With LDA, we obtain for a diamond cubic Si(001) slab (13.6 Å film, hydrogen-capped) a calculated band gap of 0.96 eV. Experimentally, bulk Si (Fd-3m) has a band gap of 1.1 eV (bulk).

With HSE06@PBE, we obtain for a Cl2CsI(11-20) slab [R-3m, no. 166] (12.0 Å film) a calculated band gap of 3.25 eV.

Calculations on zinc-blende GaP [F-43m, no. 216] with GW (G₀W₀@PBE) yield a calculated band gap of 2.08 eV. Experiment gives it a band gap of 2.26 eV (300 K).

With HSE06, we obtain for the (110) facet of ScAlN2 (scandium aluminum nitride) [P4/mmm, no. 123] (8.6 Å film) a calculated band gap of 2.51 eV.

With PBE, we obtain for scheelite-type INaO4 a calculated band gap of 2.30 eV.

With PBEsol, we obtain for the (001) surface of CoS2 [Pa-3] (8.1 Å film) a calculated band gap of 0.00 eV. Experiment gives bulk CoS2 (Pa-3) a band gap of 0 eV (a metal, no gap).

With HSE06@PBE, we obtain for the (001) facet of altaite (PbTe) (9.6 Å film) a calculated band gap of 1.12 eV. Experimentally, bulk PbTe (Fm-3m) has a band gap of 0.32 eV (298 K).

With HSE06, we obtain for Cd2ZnTe3 [P3m1] a calculated band gap of 1.64 eV.

With HSE06@PBE, we obtain for a sheet of alpha-OPb (4 layers) a calculated band gap of 2.26 eV. In experiments on bulk OPb (litharge (α, tetragonal), P4/nmm), the band gap is 1.9 eV.

With HSE06@PBE, we obtain for a sheet of In2Se5 (indium selenide) a calculated band gap of 1.97 eV.

With r2SCAN, we obtain for a (010) film of Cu2Al3 intermetallic (about 9 Å thick ({331} on the underlying cubic axes), with Sn for the outermost Al) a calculated band gap of 0.00 eV.

With HSE06@PBE, we obtain for HAlO2 [Pa-3] a calculated band gap of 7.29 eV.

Calculations on a hcp Ag(11-20) slab (5.7 Å film) with SCC-DFTB (tight binding) yield a calculated band gap of 0.00 eV. Experiment gives bulk Ag (Fm-3m) a band gap of 0 eV (a metal, no gap).

Calculations on ilmenite CdO3Sn with PBEsol yield a calculated band gap of 1.09 eV. In experiments on CdO3Sn (R-3), the band gap is 3.07 eV (ilmenite).

Calculations on orthorhombic HfO3Sr [Pnma, no. 62] with PBEsol yield a calculated band gap of 4.18 eV. As measured, HfO3Sr (Pnma) has a band gap of 6.1 eV (film, spectroscopic ellipsometry).

With HSE06@PBE, we obtain for a wurtzite GaN(10-10) slab [P63mc, no. 186] (5.5 Å film) a calculated band gap of 3.09 eV. In experiments on bulk GaN (P63mc), the band gap is 3.3 eV (298 K).